2H-SnS₂, nanosheet, 4-layer stack by r2SCAN+D3(BJ) → calculated band gap 1.9 eV; vs lab value: SnS2 (P-3m1): band gap 2.27 eV (monolayer)
monoclinic SnGeCSi₉ [Cm] by r2SCAN meta-GGA → calculated band gap 0.0 eV
(112̄0) trigonal Al₂PAs surface [P3m1], thickness t = 11.8 Å by HSE06 hybrid DFT → calculated band gap 2.3 eV
(112̄0) rhombohedral HgZnTe₂ surface [R3m], thickness t = 8.9 Å by HSE06 hybrid DFT → calculated band gap 1.8 eV
(110) orthorhombic MgCO₃ surface [Pnma], thickness t = 9.4 Å by DFT-LDA → calculated band gap 3.6 eV
Al3InSb2As2 [Cmm2] by DFT (PBE) → calculated band gap 0.4 eV
3R-MoSSe, nanosheet, 2-layer stack by HSE06 hybrid DFT → calculated band gap 1.4 eV; vs lab value: MoSSe (P3m1): band gap 1.96 eV (film, 1 layer, 13 K, scanning tunnelling spectroscopy)
(110) orthorhombic BaZnF₄ surface [Cmc2₁], thickness t = 12.1 Å by PBE0@PBE → calculated band gap 7.8 eV
(112̄0) α-GeTe surface, thickness t = 10.6 Å by HSEsol → calculated band gap 1.0 eV; vs lab value: bulk GeTe (R3m): optical gap 0.8 eV (crystalline, approximate absorption edge, probably Burstein-shifted above the true gap)
monoclinic Te₅Se [C2] by HSE06@PBE → calculated band gap 0.7 eV
monoclinic Zr₃NbW₂N₆ [Cm] by LAK → calculated band gap 0.0 eV
monoclinic MgCd₅Te₅Se [Cm] by DFT (PBE) → calculated band gap 0.8 eV